Calculated properties

Compound; Symmetry; System; Method; Remark; Result; experiment
In3BN2P2; P3m1; -1.2% biaxial strain in the (0001) plane; r2SCAN meta-GGA; -; strain component in the direction normal to (0001) 0.588 %; -
tetragonal CoFe2LuC; P4/mmm, tetragonal; -; rVV10; -; "DOS near EF (about ±0.2 eV) 0.903 states/eV per atom; electron spin polarization in an energy window around EF -64.30 %"; -
monoclinic C6H4Br2O2S; Pc, monoclinic; -; rVV10; -; ΔEf -0.21 eV/atom; -
hexagonal GaRe2C; P63/mmc, hexagonal; under 5 GPa pressure; r2SCAN meta-GGA; -; "lattice parameter along the a axis 2.847 angstrom; lattice parameter c 13.97 angstrom; calculated density 15.38 g/cm3; mean NN distance 2.275 angstrom; shortest Ga–neighbor distance in the first coordination shell 2.688 angstrom; longest Ga bond length in the first coordination shell 2.847 angstrom"; -
triclinic Sn2NbTa3Se12; P1, triclinic; -; MACE-MPA-0 (machine-learned potential); doubtful: it relaxed to a cell whose proportions differ from the given one's by over 8%; volume 27.6 Å³ per atom; -
monoclinic TlAgSr2; P21/m, monoclinic; -; HSE06 hybrid DFT; -; ΔEf -0.32 eV/atom; -
orthorhombic Pb3GeHg2Te6; Cmmm, orthorhombic; -; DFT (PBEsol); -; ΔEf -0.18 eV/atom; -
monoclinic SnGaInPt3La3; Pm, monoclinic; -1.5% biaxial strain parallel to (100); r2SCAN meta-GGA; -; "DOS near EF (about ±0.2 eV) 0.588 states/eV per atom; total energy per atom referenced to zero strain 5.172 meV per atom; direction-averaged in-plane stress σip (positive for tension) -2.464 GPa"; -
tetragonal WK4O5; I4, tetragonal; -1% biaxial strain parallel to (110); DFT-LDA; -; calculated electronic band gap 3.05 eV; -
hexagonal Ba3As2P; P-62m, hexagonal; -; r2SCAN meta-GGA; -; bulk modulus B 37 GPa; -
chalcopyrite lithium gallium diselenide; -; -; DFT (PBEsol); -; volume 23.3 Å³ per atom; LiGaSe2 (Pna21): volume 22.98 Å³/atom (diffraction)
tetragonal In4IrSc5; P4/mmm, tetragonal; -; r2SCAN meta-GGA; -; volume 21.3 Å³ per atom; -